RPBE gives wurtzite copper(I) chloride an electron effective mass of 0.25 electron masses. In experiments on CuCl (F-43m), the electron mass is 0.5 m_e (quoted handbook value).

PBE+D3(BJ) predicts that a sheet of HgSnBr₆ (remark: doubtful) has an electron effective mass of 1.82 electron masses.

DFT-r2SCAN gives TaVCN [P4/mmm, #123] a density of 10.74 g/cm³, a mean distance to the nearest neighbour of 2.139 Å, a lattice constant a of 3.025 Å, a lattice constant c of 4.359 Å and a mean distance from the V site to its 6 nearest neighbours of 2.153 Å.

PBEsol+SOC gives a sheet of AlBAs2 (on the lattice of AlBP2) an ionization energy of 4.89 eV.

vdW-DF gives LiScO₂ (lithium scandate) [I4₁/amd, #141] a calculated band gap of 3.91 eV.

SCAN predicts that stishovite (silica) [P4₂/mnm, #136] has a volume of 7.8 Å³ per atom. Measurements on SiO2 (P42/mnm) find a volume of 7.76 Å³/atom (diffraction).

DFT-PBE predicts that Cu₃Pt [Pm3̄m, #221] (remark: doubtful) has a mean Fermi velocity of 5.371 10⁵ m/s.

DFT-PBE gives K2Be2AsP [P-6m2] an electron effective mass of 0.42 electron masses.

DFT-PBE gives Lu₆Co₂In [Immm, #71] a lattice constant a of 9.228 Å, a lattice constant b of 9.358 Å and a lattice constant c of 9.769 Å.

DFT-PBEsol predicts that Pb4S3Se [Pmmm] (-2.4% biaxial strain in the (001) plane) has a calculated band gap of 0.00 eV.

PBE+D3(BJ) gives bulk Janus 3R-MoSSe (under biaxial strain of -3% in the (0001) plane) an energy relative to the unstrained cell of 27.30 meV/atom and a mean in-plane stress, positive in tension of -8.318 GPa.

DFT-r2SCAN predicts that RbScHf₂O₆ [Amm2, #38] has a hole mass (harmonic mean over directions) of 1.774 m_e.

DFT-PBEsol gives InAlO₃ [R3c, #161] a calculated smallest direct gap of 2.204 eV.

DFT-PBE predicts that W₂MoGeSi₅ [Cm, #8] has a lattice constant a of 12.14 Å, a lattice constant b of 4.592 Å, a lattice constant c of 4.581 Å, a density of 8.956 g/cm³, a mean distance to the nearest neighbour of 2.610 Å and a β of the conventional cell of 100.8 °.

DFT (LDA) gives a sheet of CuO (cupric oxide) (uniaxial ΔL/L_0 = +1.2% along the in-plane direction orthogonal to a shortest lattice vector) a calculated band gap of 0.00 eV.

rev-vdW-DF2 gives GeBr4 [P-43m] (+4.5% biaxial strain in the (001) plane) (remark: doubtful) a hole mass (harmonic mean over directions) of 2.446 m_e.

PET-MAD-S 1.6 (machine-learned potential) predicts that Cd₂ZnS₂Se [Cm, #8] has a formation energy of -0.85 eV per atom.

DFT-PBE predicts that PbBe₃O₄ [P6̄2c, #190] has a volume of 10.6 Å³ per atom.

DFT (LDA) gives a sheet of IrMoO₄ a density of states within about 0.2 eV of the Fermi level of 0.432 states/eV per atom.

DFT-PBE gives CsLaS2 [R-3m] (+3% biaxial strain in the (0001) plane) a lowest optical phonon at the zone centre (negative if imaginary) of 53.63 cm⁻¹.

DFT (LDA) predicts that MgGeO₂ [P4mm, #99] (under 3 GPa) has an electron effective mass of 0.86 electron masses.

DFT-r2SCAN gives CdMnTe2 [Cm] (+3.6% uniaxial strain along [010]) a largest spin moment on one atom of 4.228 μB.

MACE-MPA-0 (machine-learned potential) predicts that PbFeO2 [P4/mmm] (remark: doubtful: it relaxed to a cell whose proportions differ from the given one's by over 8%) has a bulk modulus of 119 GPa.

DFT-PBE gives InAl₃P₂As₂ [Pm, #6] (under biaxial strain of +2.4% in the (001) plane) a lattice constant a of 7.171 Å, a lattice constant b of 4.143 Å, a lattice constant c of 6.968 Å, a density of 3.479 g/cm³, a mean distance to the nearest neighbour of 2.469 Å and a shortest distance from Al to its first shell of neighbours of 2.424 Å.